First-principles data

According to MACE-MPA-0 (machine-learned potential), monoclinic In₄N₃BrCl₂ in #8 (remark: doubtful: it relaxed to a cell whose proportions differ from the given one's by over 8%) has a shear modulus (Hill average) of 10.22 GPa, a Young's modulus (Hill average) of 27.19 GPa, a highest zone-centre vibration of the computed cell of 682.6 cm⁻¹, an energy of mixing from In4N3Cl3 and In4N3Br3 in the Cm structure of -7.369 meV/atom, a Poisson's ratio (Hill average) of 0.331 and a longitudinal speed of sound in a polycrystal of 2.959 km/s.

At the DFT (PBEsol) level, rhombohedral In₄GaAs₅ in #160 shows a shear modulus (Hill average) of 27.03 GPa, a Young's modulus (Hill average) of 70.07 GPa, an elastic constant C11 of 97.49 GPa, an elastic constant C12 of 40.33 GPa, an elastic constant C13 of 32.68 GPa and an elastic constant C33 of 109.4 GPa.

At the MACE-MPA-0 (machine-learned potential) level, monoclinic Sn₃Ge₃Se₂STe₃ in #8 shows a shear modulus (Hill average) of 13.78 GPa, a Young's modulus (Hill average) of 35.76 GPa, a highest zone-centre vibration of the computed cell of 197.0 cm⁻¹, an energy of mixing from SnGeSeTe and SnGeSTe in the R3m structure of -1.140 meV/atom, a Poisson's ratio (Hill average) of 0.298 and a longitudinal speed of sound in a polycrystal of 2.917 km/s.

At the DFT (PBEsol) level, cubic barium stannate shows a shear modulus (Hill average) of 97.06 GPa, a Young's modulus (Hill average) of 239.3 GPa, an elastic constant C11 of 281.8 GPa, an elastic constant C12 of 83.11 GPa, an elastic constant C44 of 95.55 GPa and a Poisson's ratio (Hill average) of 0.233. Experiment gives it a shear modulus of 99.9 GPa (polycrystal, 95% dense, ultrasonic pulse-echo), a Young's modulus of 244 GPa (powder, ultrasonic pulse-echo) and a Poisson's ratio of 0.22 (cubic, ceramic, 298 K, about 95% dense, derived from measured E and G).

According to MEAM (force field), orthorhombic MnFe₂Ni₃ in #47 has a shear modulus (Hill average) of 56.17 GPa and a Young's modulus (Hill average) of 152.2 GPa.

According to PET-OMAD-S (machine-learned potential), monoclinic TaNb₃As₂P₂ in #8 has a shear modulus (Hill average) of 88.25 GPa, a Young's modulus (Hill average) of 226.1 GPa and a Poisson's ratio (Hill average) of 0.281.

According to MACE-MPA-0 (machine-learned potential), Ag3In4Sb in Pm has a shear modulus (Hill average) of 7.23 GPa and a Young's modulus (Hill average) of 20.47 GPa.

According to MACE-MPA-0 (machine-learned potential), orthorhombic BaAg₂GeSe₄ in #23 has a shear modulus (Hill average) of 12.95 GPa, a Young's modulus (Hill average) of 33.89 GPa, a Poisson's ratio (Hill average) of 0.309, a longitudinal speed of sound in a polycrystal of 2.895 km/s, a transverse speed of sound in a polycrystal of 1.522 km/s and an elastic Debye temperature of 167.8 K.

At the PET-MAD-S 1.6+D3(BJ) (machine-learned potential) level, AlIn3P2AsSb in Pmm2 shows a shear modulus (Hill average) of 29.59 GPa, a Young's modulus (Hill average) of 76.46 GPa, a highest zone-centre vibration of the computed cell of 391.4 cm⁻¹, an energy of mixing from In4P2AsSb and Al4P2AsSb in the Pmm2 structure of 2.245 meV/atom, a Poisson's ratio (Hill average) of 0.292 and a Vickers hardness (empirical estimate) of 4.468 GPa.

At the MEAM (force field) level, trigonal MnFeNi in #156 shows a shear modulus (Hill average) of 55.27 GPa, a Young's modulus (Hill average) of 149.1 GPa, an elastic constant C11 of 262.2 GPa, an elastic constant C12 of 126.8 GPa, an elastic constant C13 of 109.4 GPa and an elastic constant C33 of 263.9 GPa. As measured, MnFeNi (alloy, Fm-3m) has a shear modulus of 76.1 GPa (293 K).

At the PET-OMat-S (machine-learned potential) level, monoclinic ZrTiPt₂Si₄ in #6 shows a shear modulus (Hill average) of 32.12 GPa, a Young's modulus (Hill average) of 89.67 GPa and a Poisson's ratio (Hill average) of 0.396.

According to PET-OMat-S+D3(BJ) (machine-learned potential), trigonal GaAlAsSb in #156 has a shear modulus (Hill average) of 31.51 GPa, a Young's modulus (Hill average) of 80.20 GPa, an elastic constant C11 of 103.0 GPa, an elastic constant C12 of 41.78 GPa, an elastic constant C13 of 28.48 GPa and an elastic constant C33 of 125.6 GPa.

At the PBE+D3(BJ) level, Hf3Se5S in P31m shows a shear modulus (Hill average) of 26.75 GPa, a Young's modulus (Hill average) of 64.40 GPa, a highest zone-centre vibration of the computed cell of 289.6 cm⁻¹, an energy of mixing from HfSe2 and HfS2 in the P-3m1 structure of 1.193 meV/atom and a Poisson's ratio (Hill average) of 0.204.

According to PET-OMat-S+D3(BJ) (machine-learned potential), trigonal Al₃GaTe₂Se₂ in #156 has a shear modulus (Hill average) of 16.53 GPa, a Young's modulus (Hill average) of 41.31 GPa, a highest zone-centre vibration of the computed cell of 436.2 cm⁻¹ and an energy of mixing from Ga2TeSe and Al2TeSe in the P-6m2 structure of -17.64 meV/atom.

According to PET-OMat-S (machine-learned potential), TaRuN in P4/nmm has a shear modulus (Hill average) of 161.3 GPa, a Young's modulus (Hill average) of 407.1 GPa, an elastic constant C11 of 493.2 GPa, an elastic constant C12 of 244.9 GPa, an elastic constant C13 of 158.6 GPa and an elastic constant C33 of 465.9 GPa.

According to PET-OMat-S+D3(BJ) (machine-learned potential), triclinic Mg₅Zn₃Se₆Te₂ in #1 has a shear modulus (Hill average) of 16.37 GPa, a Young's modulus (Hill average) of 44.19 GPa, a highest zone-centre vibration of the computed cell of 312.3 cm⁻¹, an energy of mixing from Zn4Se3Te and Mg4Se3Te in the Cm structure of 0.588 meV/atom, a Poisson's ratio (Hill average) of 0.350 and a longitudinal speed of sound in a polycrystal of 4.131 km/s.

At the SevenNet-0 (machine-learned potential) level, monoclinic Ge₃STe₂ in #8 (remark: doubtful: it relaxed to a cell whose proportions differ from the given one's by over 8%) shows a shear modulus (Hill average) of 12.07 GPa, a Young's modulus (Hill average) of 31.11 GPa, a Poisson's ratio (Hill average) of 0.288, a longitudinal speed of sound in a polycrystal of 2.825 km/s, a transverse speed of sound in a polycrystal of 1.540 km/s and an elastic Debye temperature of 169.5 K.

According to PET-OMat-S (machine-learned potential), tetragonal Cu₂AgTaSe₄ in #111 has a shear modulus (Hill average) of 15.92 GPa, a Young's modulus (Hill average) of 40.52 GPa and a highest zone-centre vibration of the computed cell of 259.5 cm⁻¹.

At the PET-OMat-S (machine-learned potential) level, monoclinic Ni₂GeSi in #4 shows a shear modulus (Hill average) of 32.67 GPa and a Young's modulus (Hill average) of 91.11 GPa.

According to DFT (PBEsol), Zn6P3I2Br in P31m has a shear modulus (Hill average) of 14.66 GPa, a Young's modulus (Hill average) of 37.98 GPa, a highest zone-centre vibration of the computed cell of 383.4 cm⁻¹, an energy of mixing from Zn2PI and Zn2PBr in the P3m1 structure of -2.154 meV/atom, a Poisson's ratio (Hill average) of 0.295 and a longitudinal speed of sound in a polycrystal of 3.312 km/s.

At the DFT (PBEsol) level, zinc-blende GaSb in F-43m shows a shear modulus (Hill average) of 30.45 GPa, a Young's modulus (Hill average) of 76.18 GPa, an elastic constant C11 of 79.54 GPa, an elastic constant C12 of 36.66 GPa, an elastic constant C44 of 38.52 GPa and a Poisson's ratio (Hill average) of 0.251. Measurements on it find a shear modulus of 34.2 GPa (isotropic average of measured elastic constants), a Young's modulus of 88 GPa (zincblende, isotropic polycrystal average), a C11 of 88.5 GPa (ZnS type, single crystal, adiabatic), a C12 of 40.33 GPa (cubic, single crystal, 298 K), a C44 of 43.16 GPa (single crystal, 298 K) and a Poisson's ratio of 0.3 (sphalerite).

According to SevenNet-0 (machine-learned potential), monoclinic Pb₂Sn₄Se₃Te₃ in #10 has a shear modulus (Hill average) of 17.94 GPa, a Young's modulus (Hill average) of 46.46 GPa, a Poisson's ratio (Hill average) of 0.295, a longitudinal speed of sound in a polycrystal of 3.030 km/s, a transverse speed of sound in a polycrystal of 1.633 km/s and an elastic Debye temperature of 172.7 K.

According to DFT (r2SCAN), TaNbP2 in Imm2 has a shear modulus (Hill average) of 112.6 GPa and a Young's modulus (Hill average) of 285.4 GPa.

According to MACE-MPA-0 (machine-learned potential), orthorhombic Sc₃Al₂N₅ in #71 has a shear modulus (Hill average) of 143.3 GPa and a Young's modulus (Hill average) of 352.8 GPa.

According to PET-OMat-S (machine-learned potential), cubic Mn₃MgC in #221 has a shear modulus (Hill average) of 67.88 GPa, a Young's modulus (Hill average) of 171.5 GPa, an elastic constant C11 of 231.0 GPa, an elastic constant C12 of 65.40 GPa, an elastic constant C44 of 59.42 GPa and a Poisson's ratio (Hill average) of 0.263.

According to PET-OMat-S (machine-learned potential), cubic Ti₄CoIr₃Sb₄ in #215 has a shear modulus (Hill average) of 58.01 GPa, a Young's modulus (Hill average) of 154.3 GPa, a highest zone-centre vibration of the computed cell of 284.3 cm⁻¹, an energy of mixing from TiCoSb and TiIrSb in the F-43m structure of 7.981 meV/atom, a Poisson's ratio (Hill average) of 0.330 and a longitudinal speed of sound in a polycrystal of 4.896 km/s.

According to EAM (force field), monoclinic WCoMo₂ in #12 has a shear modulus (Hill average) of 98.73 GPa, a Young's modulus (Hill average) of 257.1 GPa and a highest zone-centre vibration of the computed cell of 271.8 cm⁻¹.

According to PET-OMat-S (machine-learned potential), hexagonal Ta₃NbV₂N₆ in #174 has a shear modulus (Hill average) of 152.7 GPa, a Young's modulus (Hill average) of 390.6 GPa, an elastic constant C11 of 469.7 GPa, an elastic constant C12 of 226.8 GPa, an elastic constant C13 of 161.7 GPa and an elastic constant C33 of 614.2 GPa.

According to GFN1-xTB (tight binding), monoclinic Ti₅C₂N₃ in #12 has a shear modulus (Hill average) of 119.7 GPa, a Young's modulus (Hill average) of 309.8 GPa and a Poisson's ratio (Hill average) of 0.294. When Ti5C2N3 (alloy, Fm-3m) is measured, the Young's modulus is 459 GPa (298 K, sound velocity) and the Poisson's ratio is 0.212 (298 K, sound velocity). When TiC0.40N0.60 (rocksalt (B1), Fm-3m) is measured, the shear modulus is 200 GPa (ceramic, 300 K, surface Brillouin scattering).

At the PBE+D3(BJ) level, monoclinic hafnium tetrachloride in #13 shows a shear modulus (Hill average) of 6.21 GPa and a Young's modulus (Hill average) of 15.64 GPa.

According to PET-OMat-S (machine-learned potential), monoclinic Sr₄Ca₄SnGe₃ in #6 has a shear modulus (Hill average) of 19.50 GPa, a Young's modulus (Hill average) of 48.13 GPa, a highest zone-centre vibration of the computed cell of 188.6 cm⁻¹, an energy of mixing from SrCaSn and SrCaGe in the Pnma structure of 5.567 meV/atom, a Poisson's ratio (Hill average) of 0.234 and a longitudinal speed of sound in a polycrystal of 3.921 km/s.

According to PET-MAD-S 1.6 (machine-learned potential), cubic Cd₃HgTe₄ in #215 has a shear modulus (Hill average) of 9.07 GPa, a Young's modulus (Hill average) of 25.18 GPa, an energy of mixing from CdTe and HgTe in the F-43m structure of 1.209 meV/atom, a Poisson's ratio (Hill average) of 0.389, a longitudinal speed of sound in a polycrystal of 2.840 km/s and a transverse speed of sound in a polycrystal of 1.213 km/s.